rev-vdW-DF2 gives a neutral native Cu interstitial (Cuᵢ) in CuAuK₄As₂ (C2/m, monoclinic) (32-atom cell, from the pure elements) (remark: doubtful: it includes the strain energy of another functional's geometry) a formation energy of 1.97 eV.
Experiment gives MnN (theta-MnN, tetragonally distorted NaCl type, I4/mmm) an ordered moment of 3.3 μB (for Mn, 300 K, neutron powder diffraction). PBEsol gives rock-salt MnN (Fm-3m) a net spin moment of the cell of 42.19 μB and a largest spin moment on one atom of 2.409 μB.
r2SCAN predicts that a (101)-oriented Nb₃Si₂ surface (P4/mbm, tetragonal) (10.8 Å film) has a density of states within about 0.2 eV of the Fermi level of 0.529 states/eV per atom.
OFR2 predicts that SnYBa₂O₆ (Fm3̄m, cubic) has a density of states within about 0.4 eV of the Fermi level of 0.778 states/eV per atom.
PBEsol+DMFT predicts that RuTi₂ (Cmcm, orthorhombic) has a computed band gap of 0.00 eV.
r2SCAN predicts that a (100)-oriented ScGeSe surface (P4/nmm, tetragonal) (7.3 Å film) has a mean distance to the nearest neighbour of 2.533 Å, a distance between the film's outermost nuclei of 6.659 Å and a shortest distance between two atoms of 2.377 Å.
PET-MAD-S 1.6 (machine-learned potential) gives Ga2AlAs3 (P31m) a shear modulus (Hill average) of 40.02 GPa, a Young's modulus (Hill average) of 100.0 GPa, an elastic constant C11 of 125.6 GPa, an elastic constant C12 of 44.01 GPa, an elastic constant C13 of 28.52 GPa and an elastic constant C33 of 145.7 GPa.
PBEsol predicts that a neutral Zn vacancy in Ti5Zn2Ga5 (C2/m) (36-atom cell) has a density of states within about 0.4 eV of the Fermi level of 0.681 states/eV per atom.